DFT results

[PET-OMat-S (machine-learned potential)] NaBiGe2P4 [I-4] (remark: without LO-TO splitting): ω_max(Γ) = 367 cm^-1
[DFT (PBE)] ordered InGa0.5Al0.5O3 [P-6m2], pressure: 9 GPa (remark: without LO-TO splitting): ω_max(Γ) = 748 cm^-1
[PBE+D3(BJ)-ATM] TiN, +0.75% isotropic strain within the (001) plane (remark: without LO-TO splitting): ω_max(Γ) = 539 cm^-1
[MACE-MPA-0 (machine-learned potential)] Li2PdAl [F-43m] (remark: without LO-TO splitting): ω_max(Γ) = 406 cm^-1
[DFT (PBE)] Hf2Si3C5 [R3m] (remark: without LO-TO splitting): ω_max(Γ) = 842 cm^-1
[r2SCAN meta-GGA] InBPAs [R3m] (remark: without LO-TO splitting): ω_max(Γ) = 718 cm^-1
[PET-OMat-S (machine-learned potential)] TiWO2 [P-6] (remark: without LO-TO splitting): ω_max(Γ) = 549 cm^-1
[PET-OMat-S (machine-learned potential)] ZrNb3Si4 [Pmm2] (remark: without LO-TO splitting): ω_max(Γ) = 387 cm^-1
[DFT (PBE)] GaAs, under uniaxial strain of -3% in the [111] direction (remark: without LO-TO splitting): ω_max(Γ) = 264 cm^-1; vs experiment: unstrained GaAs (F-43m): highest zone-centre phonon 269.1 cm⁻¹ (polycrystal, 295 K, micro-Raman)
[DFT (PBEsol)] Cs4NBr [P-43m] (remark: without LO-TO splitting): ω_max(Γ) = 224 cm^-1
[DFT (PBEsol)] TlNbO3 [Pbcm] (remark: without LO-TO splitting): ω_max(Γ) = 893 cm^-1
[DFT (PBE)] AgReS4 [I41/amd] (remark: without LO-TO splitting): ω_max(Γ) = 517 cm^-1
[DFT (PBEsol)] Si3Sn [Cm] (remark: without LO-TO splitting): ω_max(Γ) = 392 cm^-1
[PET-OMat-S+D3(BJ) (machine-learned potential)] In2S3 [R-3m], +0.75% isotropic strain within the (0001) plane (remark: without LO-TO splitting): ω_max(Γ) = 285 cm^-1; vs experiment: unstrained In2S3 (beta, I41/amd): highest zone-centre phonon 368 cm⁻¹ (300 K, Raman)
[PET-MAD-S 1.6+D3(BJ) (machine-learned potential)] ordered HgSe0.25Te0.75 [R3m] (remark: without LO-TO splitting): ω_max(Γ) = 164 cm^-1
[PET-MAD-S 1.6 (machine-learned potential)] Pb2SnHgTe4 [P4/mmm] (remark: without LO-TO splitting): ω_max(Γ) = 115 cm^-1
[DFT (PBEsol)] K2AgFeH6 [P4/mmm] (remark: without LO-TO splitting): ω_max(Γ) = 1560 cm^-1
[PET-OMat-S (machine-learned potential)] Bi2TiAlO6 [P4/mmm] (remark: without LO-TO splitting): ω_max(Γ) = 645 cm^-1
[MACE-MPA-0 (machine-learned potential)] wurtzite BP, under uniaxial strain of -1.5% in the [11-20] direction (remark: without LO-TO splitting): ω_max(Γ) = 514 cm^-1; vs experiment: unstrained BP (zinc blende, F-43m): highest zone-centre phonon 794 cm⁻¹ (300 K, Raman scattering)
[DFT (PBEsol)] double perovskite Ba2YNbO6, +1% isotropic strain within the (111) plane (remark: without LO-TO splitting): ω_max(Γ) = 795 cm^-1; vs experiment: unstrained Ba2YNbO6 (Fm-3m): highest zone-centre phonon 806 cm⁻¹ (powder, Raman)
[PET-OMAD-S (machine-learned potential)] Li6SiCrO8 [Pm] (remark: without LO-TO splitting): ω_max(Γ) = 917 cm^-1
[DFT (PBE)] ordered K0.5Na0.5LiSe [P4mm], +2% isotropic strain within the (001) plane (remark: without LO-TO splitting): ω_max(Γ) = 366 cm^-1
[rev-vdW-DF2] HfSSe [P2/m], -3% isotropic strain within the (100) plane (remark: without LO-TO splitting): ω_max(Γ) = 321 cm^-1
[revPBE] NbS2, 2D form, +6% in-plane biaxial strain (remark: without LO-TO splitting): ω_max(Γ) = 354 cm^-1